## C1 Ge5 (P3m1), point defect H_i[0], 24-atom cell, C-rich growth conditions
PBEsol results
defect formation energy: -0.50 eV

## wurtzite magnesium telluride, point defect S_Te, on 1 of 18 sublattice sites
HSE06 results
calculated largest spacing between adjacent energy levels near the Fermi level: 3.207 eV
calculated E_gap (HOMO-LUMO): 3.207 eV
experimental value: undoped MgTe (β, wurtzite, P63mc): band gap = 3.49 eV (direct)

## Fe2CoNi2 (Cm)
MACE-MPA-0 (machine-learned potential) results
bulk modulus K: 170 GPa

## orthorhombic lanthanum rhodate(100) surface, film 8.6 angstroms in thickness
LDA results
surface energy per unit area: 1.66 J m⁻²

## Al7InGa2P10 (Pm)
PBE results
formation enthalpy: -0.55 eV per atom

## Ge1 O8 Ti3 (Immm)
MACE-MPA-0 (machine-learned potential) results
volume per atom: 10.4 Å³ per atom

## Ge2 Si2 Ta1 W1 (F222)
PBEsol results
density of electronic states g(E) within roughly 0.4 eV on either side of the Fermi level: 0.402 states/eV per atom

## Ca1 Ni2 O4 (I41/a)
PBE results
volume per atom: 11.7 Å³ per atom

## Al1 Co2 Ir1 (Immm)
PBEsol results
density of electronic states g(E) within roughly 0.2 eV on either side of the Fermi level: 1.027 states/eV per atom
mean Fermi speed: 2.339 10⁵ m/s
spin polarization near the Fermi level: -53.68 %
largest on-site spin moment: 1.572 Bohr magnetons

## Ag2 Au3 Eu1 (P6/mmm)
r2SCAN results
magnetic moment per atom: 1.19 μ_B/atom

## SiO2 (silica) (Pna21)
PET-MAD-S 1.6 (machine-learned potential) results
volume per atom: 14.6 Å³ per atom
experimental value: SiO2 (P3221): volume = 12.54 Å³/atom (diffraction)

## Pd3Li (Pm-3m), (111) surface, 6.7 Å film
PBE results
density of electronic states g(E) within roughly 0.2 eV on either side of the Fermi level: 1.144 states/eV per atom